DFT results

According to HSE06, nickel(II) hydroxide [#8] has a highest Ni on-site moment magnitude within atom-centered spheres of 1.71 Bohr magnetons. In experiments on Ni(OH)2 (beta, brucite type, P-3m1), the ordered moment is 2 μB (powder, for Ni, neutron diffraction).
According to HSE06, Ta7S12 [C2/m] has a highest Ta on-site moment magnitude within atom-centered spheres of 0.47 Bohr magnetons.
According to HSE06, La3Hf2N6 [#139] has a highest N on-site moment magnitude within atom-centered spheres of 0.24 Bohr magnetons.
According to HSE06, CaLaCrTaO6 [#7] has a highest Cr on-site moment magnitude within atom-centered spheres of 3.07 Bohr magnetons.